Relaxed structures from a DFT study of interstitial Pt in CeO2 (Fm-3m)

They can include metastable forms and reference structures, such as a clean host or a free molecule. Learned potentials proposed many of the starting structures, and made any amorphous part.

A periodic cell (Ce20O40Pt, charge +4), relaxed in r2SCAN with forces of up to 0.25 eV/Å left:
61
Lattice="-2.7188 5.4377 8.1565 8.1565 5.4377 2.7188 -8.1565 5.4377 -2.7188" pbc="T T T"
O -6.766 6.804 -1.474
Ce -2.72 2.719 -0.017
Ce -5.398 5.421 -0.027
Ce -0.019 5.421 0.005
Ce -2.718 8.155 -0.024
O -6.635 6.608 1.196
O -4.045 4.051 1.337
O -1.34 6.749 1.334
O 1.337 6.779 1.321
O -4.102 9.518 1.334
O -1.409 9.482 1.343
O -1.325 4.056 1.369
O 1.376 4.085 1.366
O -3.962 6.771 1.362
O 1.32 9.513 1.438
O -6.913 9.223 1.459
Ce 0.075 2.632 2.496
Ce -5.242 8.08 2.647
Ce -2.702 5.41 2.679
Ce 2.732 5.451 2.679
Ce 8.109 5.452 2.709
Ce -0.042 8.114 2.684
Pt -8.161 8.157 2.701
Ce -2.745 10.849 2.666
O -7.074 9.398 3.934
O 1.349 6.686 4.048
O -1.419 6.787 4.048
O 4.076 6.77 4.032
O -1.403 9.524 4.036
O -4.115 6.778 4.072
O 6.771 6.767 4.096
O 1.36 9.352 4.09
O -4.144 9.52 4.056
O -4.017 12.225 4.059
O -9.688 9.708 4.198
O -1.09 12.352 4.188
O -1.228 3.956 4.312
Ce 0.065 10.646 5.349
Ce 2.763 8.116 5.394
Ce -2.767 8.193 5.447
Ce -5.413 10.908 5.449
Ce -0.075 5.664 5.485
Ce -2.928 13.67 5.467
O 1.22 12.355 6.527
O -1.364 6.961 6.748
O -6.776 9.544 6.739
O -1.252 12.526 6.658
O -4.119 6.823 6.78
O 1.395 6.785 6.8
O -4.082 9.543 6.801
O 1.412 9.527 6.786
O 4.106 9.537 6.763
O -1.355 9.627 6.789
O -4.056 12.226 6.784
O -6.754 12.263 6.774
Ce 0.041 8.197 8.149
Ce 2.701 10.895 8.158
Ce -0.091 13.676 8.347
O 3.958 9.543 9.475
O 1.332 9.562 9.502
O 1.322 12.254 9.468

A periodic cell (Ce20O40Pt, charge +3, atomic moments summing to 1 μB), relaxed in r2SCAN with forces of up to 0.17 eV/Å left:
61
Lattice="-2.7188 5.4377 8.1565 8.1565 5.4377 2.7188 -8.1565 5.4377 -2.7188" pbc="T T T"
O -6.779 6.802 -1.447
Ce -2.721 2.718 -0.019
Ce -5.41 5.419 -0.018
Ce -2.722 8.155 -0.021
O -4.053 4.038 1.334
O -1.328 4.062 1.314
O -6.632 6.608 1.262
O -1.332 6.763 1.326
O 1.343 6.779 1.321
O -4.111 9.501 1.347
O -1.406 9.498 1.339
O 1.369 4.094 1.359
O 4.044 4.11 1.354
O -3.978 6.767 1.355
O 4.04 6.811 1.367
O 1.335 9.51 1.407
Ce 0.048 2.675 2.5
Ce -2.692 5.415 2.695
Ce 2.725 5.432 2.693
Ce -5.259 8.052 2.684
Ce -0.035 8.134 2.678
Pt -8.159 8.156 2.7
Ce -2.747 10.846 2.679
O -7.041 9.352 3.947
O 1.35 6.691 4.043
O -1.39 9.571 4.04
O -1.389 4.125 4.122
O -4.05 6.782 4.076
O 4.076 6.752 4.057
O 6.768 6.771 4.093
O -1.383 6.859 4.052
O 1.362 9.367 4.079
O -4.141 9.519 4.059
O -9.687 9.704 4.137
O -4.02 12.229 4.059
O 1.208 3.822 4.172
O -1.122 12.398 4.172
Ce 2.745 8.106 5.398
Ce -2.749 8.204 5.441
Ce 0.086 10.672 5.382
Ce -5.415 10.906 5.439
Ce -2.906 13.697 5.434
Ce -0.093 5.64 5.454
O -6.775 9.54 6.743
O 1.382 12.186 6.716
O -1.214 12.489 6.665
O 1.383 6.74 6.796
O -4.11 6.836 6.784
O -1.367 6.943 6.758
O 1.376 9.453 6.784
O 4.044 9.53 6.76
O -4.082 9.559 6.779
O -1.356 9.621 6.794
O -4.05 12.247 6.772
O -6.758 12.25 6.778
Ce -2.732 10.879 8.145
Ce 2.686 10.895 8.142
Ce 0.03 8.177 8.157
Ce -0.055 13.636 8.337
O 3.971 9.545 9.483
Ce 5.402 10.894 10.854

A periodic cell (Ce20O40Pt, charge +5, atomic moments summing to 0.9 μB), relaxed in r2SCAN with forces of up to 0.35 eV/Å left:
61
Lattice="-2.7188 5.4377 8.1565 8.1565 5.4377 2.7188 -8.1565 5.4377 -2.7188" pbc="T T T"
O -6.768 6.784 -1.437
Ce -2.722 2.717 -0.02
Ce -5.417 5.43 -0.021
Ce -0.026 5.419 0.004
Ce -2.723 8.156 -0.017
O -4.06 4.075 1.327
O -6.726 6.714 1.281
O -1.356 6.763 1.329
O 1.334 6.782 1.318
O -4.096 9.531 1.34
O -1.393 9.502 1.332
O -1.343 4.069 1.365
O 1.379 4.092 1.364
O -4.015 6.774 1.355
O 1.325 9.527 1.399
O -6.921 9.272 1.472
Ce 0.054 2.667 2.471
Ce -2.72 5.437 2.674
Ce 2.741 5.454 2.676
Ce -5.216 8.116 2.684
Ce -0.044 8.13 2.675
Pt -8.16 8.156 2.699
Ce -2.746 10.848 2.67
O -7.034 9.385 3.93
O 1.362 6.725 4.039
O -1.405 6.791 4.05
O 4.088 6.78 4.033
O -1.4 9.523 4.039
O -4.033 12.224 4.046
O -4.11 6.775 4.083
O 6.79 6.759 4.076
O 1.36 9.418 4.068
O -4.13 9.526 4.072
O -9.594 9.599 4.118
O -1.129 12.364 4.187
O -1.221 3.948 4.274
Ce 2.758 8.134 5.381
Ce 0.033 10.633 5.383
Ce -5.417 10.896 5.447
Ce -2.943 13.633 5.433
Ce -0.037 5.679 5.454
Ce -2.768 8.179 5.454
O 1.215 12.364 6.561
O -1.241 12.477 6.645
O -4.102 6.798 6.791
O 1.395 6.789 6.799
O -1.366 6.895 6.768
O -4.094 9.532 6.805
O 1.398 9.52 6.789
O 4.102 9.535 6.755
O -6.798 9.553 6.762
O -1.367 9.586 6.796
O -6.767 12.246 6.785
O -4.067 12.219 6.778
Ce 0.035 8.181 8.164
Ce 2.711 10.877 8.164
Ce -0.059 13.643 8.364
O 1.35 9.547 9.507
O 4.008 9.536 9.481
O 1.336 12.243 9.473
Ce 5.41 10.884 10.859

A periodic cell (Ce20O40Pt, charge +6), relaxed in r2SCAN:
61
Lattice="-2.7188 5.4377 8.1565 8.1565 5.4377 2.7188 -8.1565 5.4377 -2.7188" pbc="T T T"
O -6.772 6.78 -1.357
Ce -2.721 2.719 -0.018
Ce -5.408 5.424 -0.037
Ce -0.036 5.423 -0.001
Ce -2.721 8.155 -0.021
O -4.069 4.086 1.317
O -1.355 4.098 1.348
O -4.086 6.776 1.349
O -1.387 6.787 1.327
O 1.329 6.78 1.318
O -4.089 9.535 1.347
O -1.388 9.523 1.328
O 1.327 9.533 1.318
O 1.384 4.094 1.363
O -6.935 6.934 1.489
Ce 0.016 2.719 2.471
Ce -2.739 5.449 2.668
Ce 2.748 5.45 2.682
Ce 8.12 5.451 2.717
Pt -8.159 8.155 2.699
Ce -5.213 8.155 2.72
Ce -0.05 8.155 2.66
Ce -2.74 10.861 2.667
O -9.384 9.377 3.91
O -6.95 9.376 3.924
O -1.396 6.796 4.046
O 1.37 6.793 4.024
O 4.088 6.788 4.034
O -1.396 9.518 4.045
O 1.369 9.515 4.026
O -4.059 12.218 4.031
O -4.103 6.779 4.088
O 6.801 6.776 4.067
O -4.104 9.531 4.087
O -1.214 3.939 4.195
O 1.222 3.938 4.209
O -1.215 12.373 4.194
Ce -0.004 5.695 5.418
Ce 2.754 8.155 5.372
Ce -0.002 10.617 5.419
Ce -2.952 13.594 5.398
Ce -2.76 8.156 5.466
Ce -5.424 10.888 5.451
O -1.229 12.374 6.628
O 1.207 12.372 6.642
O 4.097 9.532 6.749
O -4.095 6.788 6.801
O -1.375 6.796 6.811
O 1.39 6.794 6.791
O -6.808 9.535 6.769
O -4.094 9.523 6.802
O -1.375 9.518 6.813
O 1.39 9.516 6.79
O -6.775 12.226 6.79
O -4.073 12.212 6.77
Ce 0.045 8.156 8.177
Ce 2.733 10.86 8.168
Ce -0.024 13.594 8.366
O 1.382 9.524 9.509
O 4.082 9.536 9.488
O 1.35 12.214 9.489

A periodic cell (Ce20O40Pt, charge +2), relaxed in r2SCAN with forces of up to 0.42 eV/Å left:
61
Lattice="-2.7188 5.4377 8.1565 8.1565 5.4377 2.7188 -8.1565 5.4377 -2.7188" pbc="T T T"
O -6.832 6.754 -1.396
Ce -2.657 2.824 -0.013
Ce -5.447 5.446 -0.012
Ce -2.624 8.076 -0.008
O 1.324 3.97 1.308
O -1.358 4.097 1.334
O -1.336 6.794 1.334
O 1.328 6.9 1.294
O 1.339 9.533 1.338
O -4.085 4.103 1.359
O -6.834 6.755 1.369
O -4.069 6.766 1.376
O -4.081 9.419 1.386
O -1.396 9.532 1.366
Ce -0.129 2.635 2.701
Pt 2.701 3.6 2.705
Ce -2.728 5.45 2.697
Ce 8.138 5.447 2.722
Ce 2.714 6.095 2.706
Ce -0.085 8.252 2.71
Ce -2.762 10.88 2.744
Ce -5.455 8.081 2.819
O -9.53 9.541 4.037
O -6.827 9.538 4.044
O 1.301 3.965 4.083
O -1.393 4.071 4.053
O -4.098 6.784 4.105
O -1.386 6.815 4.05
O 6.746 6.79 4.077
O 1.301 6.898 4.087
O 4.089 6.908 4.114
O -4.106 9.51 4.081
O -1.4 9.54 4.063
O 1.336 9.533 4.076
O -1.414 12.217 4.063
O -4.112 12.25 4.08
Ce -0.051 5.44 5.394
Ce -2.735 8.164 5.425
Ce -5.462 10.885 5.422
Ce -0.003 10.886 5.431
Ce -2.734 13.596 5.425
Ce 2.711 8.255 5.499
O -1.371 6.78 6.742
O 1.33 6.793 6.749
O -4.08 6.813 6.803
O -6.8 9.539 6.777
O -4.067 9.54 6.786
O -1.361 9.513 6.766
O 1.363 9.532 6.804
O 4.061 9.54 6.815
O -6.785 12.204 6.758
O -4.053 12.221 6.791
O 1.357 12.234 6.817
O -1.359 12.251 6.776
Ce -0.017 8.079 8.034
Ce -2.711 10.875 8.109
Ce -0.015 13.699 8.067
Ce 2.74 10.884 8.166
O 1.382 9.422 9.489
O 4.076 9.513 9.515
O 1.399 12.349 9.48

A periodic cell (Ce20O40Pt, charge +2), relaxed in r2SCAN with forces of up to 0.14 eV/Å left:
61
Lattice="-2.7188 5.4377 8.1565 8.1565 5.4377 2.7188 -8.1565 5.4377 -2.7188" pbc="T T T"
O -6.839 6.783 -1.381
O -4.144 6.881 -1.359
O -4.152 3.948 -1.342
Ce -5.498 5.414 -0.038
Ce -0.053 5.415 0.025
Ce -2.736 2.598 0.064
Ce -2.743 8.217 0.101
O -4.113 4.064 1.312
O 1.29 4.076 1.346
O -6.821 6.753 1.32
O -4.12 6.762 1.327
O 1.305 6.753 1.345
O 1.322 9.482 1.332
O -1.399 4.043 1.364
O 4.029 4.095 1.374
O -1.396 6.782 1.364
O 4.044 6.755 1.357
O -4.09 9.5 1.384
O -1.386 9.513 1.39
Ce -5.47 8.04 2.633
Ce -0.026 2.692 2.708
Ce -2.754 5.407 2.701
Ce 2.704 5.408 2.712
Ce -0.024 8.132 2.707
Ce -2.708 10.851 2.733
O 1.345 6.782 4.048
O -6.846 9.392 4.018
O -4.05 9.388 4.042
O 1.336 9.515 4.024
O -4.066 12.323 4.046
O 1.348 4.043 4.055
O -1.342 4.075 4.068
O -4.094 6.758 4.055
O -1.356 6.752 4.068
O 4.071 6.76 4.085
O 6.77 6.752 4.096
O -9.505 9.501 4.054
O -1.37 9.481 4.081
O -1.371 12.22 4.079
Ce 2.693 8.221 5.308
Ce 0.002 5.413 5.391
Ce -2.669 8.037 5.417
Ce -5.457 10.185 5.433
Ce -0.031 10.848 5.436
Pt -5.467 12.708 5.42
Ce -2.632 13.658 5.425
O 1.314 6.892 6.74
O -4.092 6.751 6.793
O -1.367 6.761 6.768
O -4.072 9.38 6.839
O -1.422 9.503 6.796
O 1.311 9.54 6.758
O 4.079 9.536 6.761
O -1.408 12.199 6.802
O 1.324 12.198 6.775
O -4.094 12.309 6.817
Ce -0.141 8.222 8.143
Ce 2.693 10.847 8.143
Ce -2.739 16.283 8.136
Ce -0.098 13.477 8.15
O 4.079 9.529 9.53

A periodic cell (Ce39O78Pt, charge +4), relaxed in r2SCAN:
118
Lattice="-8.1565 5.4377 8.1565 -8.1565 -8.1565 5.4377 8.1565 5.4377 8.1565" pbc="T T T"
O -1.365 -1.391 1.368
Ce -2.681 -0.055 2.679
O -3.901 1.171 3.908
O -4.07 -4.148 4.075
O -4.072 -1.5 4.072
O -1.343 -1.388 4.103
O -1.223 1.347 4.069
O 1.424 1.367 4.084
Ce -2.687 -2.763 5.44
Ce -5.359 -0.225 5.364
Ce 0.05 -0.035 5.44
Ce -2.491 2.635 5.358
Pt -5.438 2.719 5.439
Ce 2.718 2.719 5.439
Ce -5.427 -5.389 5.471
O -4.199 1.482 6.526
O -6.68 1.646 6.683
O -4.358 3.959 6.677
O -6.773 -6.756 6.813
O -4.065 -4.05 6.81
O -6.781 -4.026 6.799
O -1.327 -1.393 6.824
O -6.789 -1.283 6.796
O -4.032 -1.333 6.8
O -1.379 1.31 6.801
O 1.358 1.342 6.803
O -1.429 4.058 6.79
O 1.306 4.063 6.786
O 4.012 4.07 6.793
O -6.975 4.266 6.97
Ce -8.111 -5.418 8.129
Ce 2.701 5.388 8.117
Ce -5.44 -2.71 8.178
Ce -8.19 -0.023 8.201
Ce -2.695 -0.024 8.186
Ce 0.001 2.706 8.16
Ce -5.519 2.806 8.387
O -9.536 -4.071 9.477
O -6.802 -4.061 9.516
O -4.079 -4.061 9.512
O -9.516 -1.364 9.499
O -6.819 -1.35 9.522
O -4.096 -1.331 9.498
O -1.394 -1.325 9.492
O -9.537 1.329 9.541
O 1.345 1.332 9.506
O -6.84 1.361 9.508
O -4.099 1.385 9.467
O -1.386 1.376 9.511
O 1.329 4.045 9.5
O 4.054 4.037 9.502
O -4.069 4.127 9.497
O -1.359 4.097 9.521
O -6.803 4.101 9.648
Ce 2.707 2.67 10.845
Ce -0.03 5.401 10.845
Ce -8.155 -2.717 10.882
Ce -2.77 -2.684 10.875
Ce -10.871 -0.014 10.881
Ce -5.448 -0.007 10.889
Ce -0.034 0.044 10.875
Ce -8.183 2.71 10.923
Ce -2.722 2.731 10.882
Ce -5.422 5.487 10.917
O -9.517 -1.378 12.243
O -6.807 -1.368 12.239
O -4.098 -1.356 12.181
O -1.377 -1.331 12.212
O 1.351 -1.22 12.243
O -4.08 1.367 12.217
O -1.363 1.39 12.221
O 1.35 1.429 12.241
O -4.07 4.086 12.233
O -1.361 4.097 12.229
O 1.35 4.123 12.197
O -4.026 6.813 12.248
O -1.291 6.818 12.244
O -12.227 -1.404 12.275
O -9.513 1.329 12.251
O -6.796 1.351 12.255
O -6.779 4.074 12.29
O 1.638 6.917 12.358
Ce -2.693 0.008 13.549
Ce -10.847 -2.683 13.627
Ce -0.039 -2.664 13.636
Ce -8.155 -0.012 13.59
Ce -5.429 2.726 13.583
Ce -0.006 2.733 13.59
Ce -2.722 5.435 13.59
Ce -0.229 8.241 13.676
O -4.074 -1.382 14.823
O -1.355 -1.328 14.948
O -1.341 1.39 14.931
O -9.518 -1.379 14.951
O -6.807 -1.409 14.975
O -12.205 -1.326 14.972
O -9.491 1.343 14.961
O -6.778 1.334 15.006
O -4.036 1.357 14.964
O -6.781 4.05 14.974
O -4.058 4.069 14.95
O -1.361 4.083 14.972
O -4.075 6.781 14.956
O -1.341 6.789 14.994
O -1.497 9.529 14.965
Ce -5.358 -0.087 16.086
Ce -10.878 0.013 16.312
Ce -8.182 2.743 16.286
Ce -2.688 2.742 16.27
Ce -5.437 5.429 16.294
Ce -2.766 8.137 16.342
O -9.498 1.409 17.672
O -4.088 4.003 17.676
O -6.845 4.051 17.672
O -4.097 6.745 17.673
O -4.196 1.073 17.789
O -6.677 1.238 17.946
Ce -5.518 2.943 19.108

A periodic cell (Ce39O78Pt, charge +2), relaxed in r2SCAN:
118
Lattice="-8.1565 5.4377 8.1565 -8.1565 -8.1565 5.4377 8.1565 5.4377 8.1565" pbc="T T T"
Ce -0.029 0.022 0.031
O -1.378 -1.373 1.38
Ce -2.692 -0.021 2.689
O -3.898 1.294 3.901
O -4.075 -4.116 4.08
O -4.101 -1.438 4.099
O -1.367 -1.373 4.112
O -1.244 1.357 4.054
O 1.42 1.358 4.075
Ce -2.547 2.717 5.301
Ce -2.706 -2.743 5.447
Ce -5.437 -0.202 5.44
Ce 0.019 -0.015 5.44
Pt -5.438 2.72 5.439
Ce 2.718 2.719 5.438
Ce -5.425 -5.414 5.454
O -4.295 1.462 6.585
O -4.289 3.976 6.579
O -6.76 -6.794 6.792
O -6.771 -4.091 6.794
O -4.058 -4.069 6.809
O -6.778 -1.419 6.793
O -1.343 -1.38 6.823
O -4.046 -1.341 6.818
O -1.428 1.345 6.772
O 1.313 1.362 6.796
O -1.43 4.084 6.779
O 1.31 4.072 6.796
O 4.016 4.081 6.801
O -6.987 1.311 6.993
O -6.978 4.145 6.977
Ce -8.097 -5.435 8.125
Ce -0.02 2.718 8.145
Ce 2.705 5.415 8.143
Ce -5.428 -2.734 8.183
Ce -8.191 -0.013 8.201
Ce -2.707 -0.015 8.17
Ce -5.572 2.723 8.328
O -4.102 1.356 9.436
O -4.094 4.095 9.449
O -9.399 -4.08 9.49
O -6.739 -4.074 9.518
O -4.033 -4.08 9.518
O -9.523 -1.365 9.54
O -6.791 -1.366 9.538
O -4.074 -1.353 9.509
O -1.377 -1.338 9.491
O -1.383 1.368 9.492
O 1.337 1.35 9.505
O -1.369 4.097 9.505
O 1.321 4.064 9.508
O 4.039 4.076 9.522
O -9.546 1.36 9.554
O -6.823 1.362 9.641
O -6.816 4.079 9.627
Ce -8.139 -2.707 10.884
Ce -2.739 -2.703 10.875
Ce -10.861 0.014 10.883
Ce -5.438 -0.012 10.895
Ce -0.015 0.025 10.867
Ce -8.186 2.718 10.936
Ce -2.733 2.725 10.851
Ce 2.704 2.696 10.86
Ce -0.022 5.413 10.861
Ce -5.425 5.461 10.89
O -4.079 -1.363 12.195
O -1.353 -1.346 12.203
O -4.077 1.368 12.157
O -1.362 1.373 12.198
O 1.354 1.398 12.235
O -4.083 4.08 12.202
O -1.376 4.079 12.206
O 1.328 4.111 12.21
O -4.031 6.804 12.237
O -12.205 -1.391 12.261
O -9.501 -1.359 12.266
O -6.794 -1.361 12.269
O -9.515 1.347 12.273
O -6.801 1.351 12.314
O -6.798 4.082 12.276
O -1.29 6.792 12.255
O 1.57 6.901 12.455
Ce -2.692 0.002 13.535
Ce -10.855 -2.694 13.61
Ce -8.145 -0.006 13.62
Ce -5.439 2.732 13.576
Ce -0.016 2.706 13.588
Ce -2.738 5.426 13.588
Ce -0.173 8.159 13.732
O -4.062 -1.359 14.845
O -4.054 1.357 14.83
O -1.343 -1.344 14.934
O -1.332 1.36 14.917
O -4.086 4.086 14.933
O -1.353 4.085 14.932
O -9.508 -1.378 14.966
O -6.784 -1.375 15.023
O -12.198 -1.345 14.963
O -9.494 1.351 14.979
O -6.775 1.363 15.035
O -6.803 4.073 14.962
O -4.138 6.794 14.953
O -1.478 6.8 14.981
O -1.476 9.519 14.979
Ce -5.305 -0.003 16.143
Ce -10.858 0.002 16.326
Ce -8.17 2.735 16.301
Ce -2.687 2.733 16.27
Ce -5.449 5.454 16.288
Ce -2.781 8.154 16.346
O -3.891 1.408 17.478
O -9.448 1.374 17.698
O -6.831 4.06 17.653
O -4.098 4.139 17.678
O -4.106 6.811 17.677
O -6.582 1.257 17.887
Ce -5.439 2.921 19.03
O -6.776 4.158 20.372

A periodic cell (Ce39O78Pt, charge +3, atomic moments summing to 1 μB), relaxed in r2SCAN:
118
Lattice="-8.1565 5.4377 8.1565 -8.1565 -8.1565 5.4377 8.1565 5.4377 8.1565" pbc="T T T"
O -1.359 -1.384 1.362
Ce -2.685 -0.047 2.695
O -3.901 1.174 3.976
O -4.072 -4.151 4.072
O -4.063 -1.488 4.078
O -1.337 -1.391 4.092
O -1.236 1.34 4.074
O 1.419 1.363 4.078
Ce -2.686 -2.77 5.441
Ce -5.335 -0.196 5.403
Ce 0.054 -0.037 5.441
Ce -2.52 2.611 5.398
Pt -5.437 2.719 5.438
Ce 2.719 2.719 5.438
Ce -5.433 -5.404 5.458
O -4.029 1.312 6.721
O -6.638 1.609 6.689
O -4.322 3.916 6.685
O -6.783 -6.767 6.807
O -4.07 -4.086 6.804
O -6.786 -4.037 6.798
O -4.045 -1.406 6.798
O -1.333 -1.388 6.81
O -6.785 -1.288 6.804
O -1.306 1.321 6.799
O 1.39 1.347 6.801
O -1.428 4.055 6.8
O 1.311 4.069 6.79
O 4.018 4.075 6.797
O -6.974 4.264 6.899
Ce -8.125 -5.426 8.136
Ce 2.706 5.401 8.129
Ce -5.445 -2.722 8.178
Ce -8.183 -0.017 8.189
Ce -2.706 -0.015 8.161
Ce 0.011 2.713 8.166
Ce -5.477 2.762 8.369
O -9.559 -4.085 9.494
O -6.823 -4.071 9.518
O -4.109 -4.066 9.512
O -9.522 -1.367 9.497
O -6.826 -1.359 9.525
O -4.104 -1.336 9.502
O -1.386 -1.331 9.503
O -9.533 1.331 9.528
O -6.834 1.349 9.495
O -4.099 1.382 9.533
O -1.383 1.383 9.513
O 1.35 1.367 9.508
O 4.064 4.049 9.506
O -4.058 4.112 9.497
O -1.35 4.1 9.528
O 1.343 4.067 9.511
O -6.791 4.086 9.608
Ce -8.164 -2.723 10.878
Ce -2.773 -2.682 10.871
Ce -10.879 -0.018 10.874
Ce -5.449 -0.011 10.893
Ce -0.034 0.051 10.871
Ce -8.178 2.712 10.905
Ce -2.714 2.729 10.89
Ce 2.713 2.686 10.854
Ce -0.02 5.414 10.852
Ce -5.425 5.475 10.903
O -9.528 -1.381 12.233
O -6.813 -1.37 12.241
O -4.1 -1.355 12.201
O -1.382 -1.327 12.22
O 1.343 -1.231 12.235
O -9.515 1.327 12.238
O -6.799 1.355 12.224
O -4.077 1.364 12.245
O -1.36 1.392 12.231
O 1.353 1.432 12.24
O -4.064 4.089 12.228
O -1.348 4.099 12.236
O 1.367 4.139 12.215
O -4.031 6.807 12.241
O -1.291 6.82 12.232
O -12.243 -1.42 12.254
O -6.776 4.074 12.269
O 1.603 6.959 12.346
Ce -10.856 -2.695 13.617
Ce -0.034 -2.672 13.618
Ce -8.162 -0.01 13.579
Ce -2.698 0.007 13.564
Ce -5.427 2.73 13.576
Ce 0.003 2.737 13.594
Ce -2.712 5.442 13.591
Ce -0.198 8.264 13.633
O -9.526 -1.381 14.941
O -4.085 -1.367 14.862
O -6.777 1.337 14.936
O -1.344 1.389 14.941
O -4.049 4.079 14.945
O -6.818 -1.393 14.972
O -12.218 -1.348 14.958
O -1.359 -1.335 14.951
O -9.494 1.336 14.957
O -4.043 1.371 14.974
O -6.771 4.055 14.968
O -1.354 4.086 14.971
O -4.053 6.791 14.951
O -1.317 6.804 14.976
O -1.483 9.536 14.957
Ce -5.399 -0.043 16.1
Ce -10.887 0.006 16.303
Ce -8.17 2.734 16.309
Ce -2.693 2.736 16.28
Ce -5.431 5.442 16.291
Ce -2.751 8.145 16.333
O -9.569 1.397 17.671
O -6.847 1.408 17.748
O -4.091 4.008 17.665
O -6.831 4.125 17.671
O -4.09 6.756 17.671
O -4.237 1.11 17.78
Ce -5.541 2.915 19.067

A periodic cell (Ce39O78Pt, charge +5, atomic moments summing to 0.9 μB), relaxed in r2SCAN:
118
Lattice="-8.1565 5.4377 8.1565 -8.1565 -8.1565 5.4377 8.1565 5.4377 8.1565" pbc="T T T"
O -1.369 -1.359 1.374
Ce -2.69 -0.048 2.687
O -3.99 1.268 3.997
O -4.07 -4.123 4.076
O -4.07 -1.444 4.072
O -1.356 -1.374 4.091
O -1.277 1.348 4.057
O 1.4 1.368 4.073
Ce -2.697 -2.754 5.442
Ce -5.391 -0.234 5.398
Ce 0.04 -0.027 5.431
Pt -5.437 2.719 5.438
Ce -2.478 2.671 5.387
Ce 2.719 2.719 5.438
Ce -5.431 -5.39 5.465
O -4.205 1.493 6.568
O -6.667 1.6 6.672
O -4.311 3.95 6.665
O -6.788 -6.768 6.798
O -4.073 -4.053 6.81
O -6.784 -4.04 6.802
O -1.335 -1.385 6.817
O -6.798 -1.303 6.805
O -4.043 -1.332 6.812
O -1.376 1.321 6.801
O 1.358 1.345 6.795
O -1.412 4.071 6.801
O 1.325 4.066 6.792
O 4.039 4.07 6.802
O -6.883 4.169 6.878
Ce -8.117 -5.419 8.129
Ce 2.707 5.39 8.13
Ce -5.439 -2.717 8.19
Ce -8.189 -0.026 8.204
Ce -2.686 -0.03 8.198
Ce 0.011 2.705 8.165
Ce -5.485 2.773 8.395
O -9.532 -4.062 9.486
O -6.802 -4.065 9.518
O -4.076 -4.065 9.518
O -9.511 -1.353 9.497
O -6.814 -1.351 9.529
O -4.085 -1.342 9.518
O -1.382 -1.334 9.496
O -9.526 1.347 9.536
O 1.354 1.333 9.503
O -6.829 1.359 9.509
O -4.087 1.372 9.478
O -1.372 1.369 9.517
O 1.34 4.045 9.507
O 4.07 4.049 9.515
O -4.064 4.119 9.493
O -1.355 4.096 9.523
O -6.81 4.102 9.59
Ce 2.714 2.671 10.849
Ce -0.032 5.388 10.843
Ce -8.145 -2.708 10.885
Ce -2.757 -2.692 10.882
Ce -10.864 0.001 10.878
Ce -5.444 -0.012 10.9
Ce -0.021 0.034 10.872
Ce -8.179 2.717 10.915
Ce -2.714 2.725 10.886
Ce -5.425 5.485 10.903
O -9.513 -1.363 12.24
O -6.799 -1.368 12.245
O -4.088 -1.363 12.209
O -1.361 -1.346 12.223
O 1.352 -1.275 12.241
O -9.514 1.345 12.246
O -6.799 1.356 12.248
O -4.075 1.362 12.222
O -1.36 1.372 12.224
O 1.352 1.403 12.238
O -4.075 4.085 12.224
O -1.362 4.081 12.23
O 1.35 4.107 12.21
O -4.042 6.808 12.24
O -1.306 6.803 12.231
O -12.225 -1.389 12.26
O -6.786 4.081 12.261
O 1.594 6.925 12.368
Ce -10.843 -2.67 13.627
Ce -0.028 -2.671 13.626
Ce -8.16 -0.007 13.584
Ce -2.696 0.001 13.555
Ce -5.431 2.73 13.57
Ce -0.01 2.717 13.591
Ce -2.729 5.426 13.585
Ce -0.239 8.203 13.645
O -9.52 -1.378 14.947
O -4.064 -1.384 14.88
O -1.348 -1.36 14.94
O -1.348 1.372 14.934
O -4.061 4.069 14.941
O -6.811 -1.401 14.977
O -12.214 -1.327 14.962
O -9.502 1.348 14.953
O -6.787 1.345 14.992
O -4.046 1.359 14.96
O -6.788 4.06 14.953
O -1.363 4.071 14.972
O -4.074 6.785 14.951
O -1.343 6.78 14.985
O -1.44 9.526 14.975
Ce -5.389 -0.055 16.076
Ce -10.886 0.014 16.305
Ce -8.188 2.748 16.272
Ce -2.685 2.744 16.265
Ce -5.436 5.436 16.28
Ce -2.757 8.138 16.341
O -9.498 1.397 17.669
O -4.076 4.021 17.665
O -6.831 4.05 17.658
O -4.09 6.758 17.668
O -4.207 1.119 17.798
O -6.669 1.226 17.902
Ce -5.483 2.952 19.071
